Simulation summary

- MoTe2, sheet: DFT (PBE) mean in-plane Young's modulus of the sheet 77.26 N/m
- Ge2ZrTiO6 (space group P4mm): DFT (PBEsol) density 4.871 g/cm³, mean distance to the nearest neighbour 1.946 Å, lattice constant a 5.420 Å, lattice constant c 4.414 Å, shortest distance from Ti to another atom 1.707 Å
- orthorhombic N4Ru2TiZr (space group Cmmm, #65), 2 GPa: DFT (PBEsol) lattice constant a 6.131 Å, lattice constant b 8.598 Å, lattice constant c 3.035 Å, density 8.246 g/cm³, mean distance to the nearest neighbour 2.114 Å, mean distance from the Ru site to its 6 nearest neighbours 2.156 Å
- hexagonal ThSi (thorium monosilicide) (space group P6_3/mmc, #194), -3% uniaxial strain parallel to [0001]: DFT (r2SCAN) (remark: doubtful) density of states within about 0.2 eV of the Fermi level 0.327 states/eV per atom, energy relative to the unstrained cell 18.43 meV/atom
- tetragonal CNi8O (space group P4/mmm, #123): PET-OMat-S (machine-learned potential) volume 11.1 Å³/atom
- monoclinic Co2GaLiO4 (space group C2/m, #12), 16 GPa: DFT (PBE) volume 8.4 Å³/atom
- SrPbZr2O6 (space group I-42m), +3% biaxial strain in the (001) plane: DFT (PBEsol) hole mass (harmonic mean over directions) 1.596 m_e, energy relative to the unstrained cell 20.50 meV/atom, mean in-plane stress, positive in tension 7.634 GPa
- anatase-type ZrO2 (space group I41/amd), on the lattice of SnO2: GW (G0W0 from PBEsol) computed smallest direct gap 5.902 eV; vs experiment: unstrained ZrO2 (monoclinic, P21/c): smallest direct gap = 5.3 eV (electron energy loss spectroscopy)